DFT results

Task: estimate the MACE-MPA-0 (machine-learned potential) result for FeCo4Si [C2/m, no. 12].
Answer: ΔE_f -0.2 eV per atom

Q: What does r²SCAN give for VIrCoSn [F-43m, no. 216] (remark: doubtful: it includes the strain energy of another functional's geometry)?
A: The ΔE_f is -0.2 eV per atom.

Q: What does HSE06 give for LaAu4Pb3 [P4/mmm, no. 123]?
A: The ΔE_f is -0.2 eV per atom.

Task: estimate the TM result for BaPdBi2 [Cmcm, no. 63] (remark: doubtful: it includes the strain energy of another functional's geometry).
Answer: ΔE_f -0.7 eV per atom

Task: estimate the PBEsol result for La4Y4SnGe3N2 [Amm2, no. 38].
Answer: ΔE_f -1.1 eV per atom

Q: What does rSCAN give for SnGe4S3Te2 [I4mm, no. 107] (remark: doubtful: it includes the strain energy of another functional's geometry)?
A: The ΔE_f is -0.1 eV per atom.

Task: estimate the r²SCAN result for Cu3I2ClBr6 [C2/m, no. 12].
Answer: ΔE_f -0.3 eV per atom

Q: What does PBEsol give for CaTiPb2O6 [F-43m, no. 216]?
A: The ΔE_f is -2.0 eV per atom.

Task: estimate the r²SCAN result for VNbMoMn [P42/mmc] (remark: doubtful: a missing or small moment may come from starting with too little spin, or none).
Answer: ΔE_f 0.0 eV per atom

Task: estimate the PBEsol result for AgNi2IO6 [R3, no. 146] (remark: not the ground state).
Answer: ΔE_f -0.4 eV per atom

Measurements on LaSb (Fm-3m) find a formation enthalpy of -261.1 kJ/mol, or -1.353 eV/atom (300 K, direct-reaction isoperibol calorimetry).
Q: What does HSE06 give for CsCl-type LaSb?
A: The ΔE_f is -1.2 eV per atom.

Q: What does PBEsol give for Mg2Ir4InGe3 [P-4m2, no. 115]?
A: The ΔE_f is -0.3 eV per atom.

Q: What does PBEsol give for CdHg2Zn2Se5 [R3m, no. 160]?
A: The ΔE_f is -0.4 eV per atom.

Q: What does TPSS give for IrNi4Ag [P3m1, no. 156] (remark: doubtful: it includes the strain energy of another functional's geometry)?
A: The ΔE_f is 0.2 eV per atom.

Task: estimate the SCAN+rVV10 result for YbScRh2Te2 [P-4m2, no. 115].
Answer: ΔE_f -1.2 eV per atom

Task: estimate the r²SCAN result for Zr2SiGe3 [C2, no. 5].
Answer: ΔE_f -0.5 eV per atom